HSEsol predicts that Sr₃ZrTi₂O₉ [#123] has a theoretical minimum vertical band gap of 3.519 eV.
HSE06 gives Cd2SSe [P3m1] (+0.5% uniaxial strain along [0001]) a theoretical minimum vertical band gap of 1.783 eV.
optB88-vdW gives InTe [C2/m] (remark: doubtful: the gap is so narrow that the bands may be crossed or inverted) a theoretical minimum vertical band gap of 0.248 eV. When InTe (I4/mcm) is measured, the band gap is 0.22 eV (polycrystal, optical absorption).
LDA gives BaPbTi₂O₆ [#25] a theoretical minimum vertical band gap of 2.142 eV.
HSE06 gives ZnTiO₃ [#148] (fixed CdTiO₃ cell) a theoretical minimum vertical band gap of 4.768 eV. In experiments on unstrained ZnTiO3 (R-3), the band gap is 3.06 eV.
HSE06@PBE gives Ga4PAs3 [Pm] (at 2 GPa) a theoretical minimum vertical band gap of 1.587 eV. Experimentally, Ga4PAs3 (alloy, F-43m) has a band gap of 1.72 eV (film, photoluminescence).
PBE gives monoclinic ZrO₂ [#14] ((001) in-plane biaxial strain of +2.25%) a theoretical minimum vertical band gap of 3.602 eV. In experiments on unstrained ZrO2 (monoclinic, P21/c), the smallest direct gap is 5.3 eV (electron energy loss spectroscopy).
r2SCAN+D3(BJ) predicts that Mo₂SSe₂Te [#11] ((001) in-plane biaxial strain of +1.2%) has a theoretical minimum vertical band gap of 1.331 eV.
HSE06@PBE predicts that MgHgS₂ [#160] ((0001) in-plane biaxial strain of -1.5%) has a theoretical minimum vertical band gap of 1.715 eV.
HSE06@PBE predicts that YAl3N4 [Pm] has a theoretical minimum vertical band gap of 4.144 eV.
PBE+D3(BJ) gives SnMoS₄ [#187] (+1.5% [0001] uniaxial strain) (remark: doubtful: the gap is so narrow that the bands may be crossed or inverted) a theoretical minimum vertical band gap of 1.168 eV.
PBE+SOC predicts that zinc blende CdTe [#216] ((001) in-plane biaxial strain of -2.4%) has a theoretical minimum vertical band gap of 0.284 eV. In experiments on unstrained CdTe (F-43m), the band gap is 1.56 eV (0 K).
HSE06 gives Mg₂ZrTiS₆ [#146] a theoretical minimum vertical band gap of 2.314 eV.
HSE06@PBE predicts that Mg₃Zn₂CdO₆ [#6] (-1.6% [010] uniaxial strain) has a theoretical minimum vertical band gap of 2.760 eV.
PBE0@PBE gives Mo₄SSe₇ [#6] (-2% [100] uniaxial strain) a theoretical minimum vertical band gap of 2.320 eV.
PW91 predicts that Mg₂CdZnO₄ [#99] (+1.6% strain along the [110] axis, no transverse cell relaxation) has a theoretical minimum vertical band gap of 2.107 eV.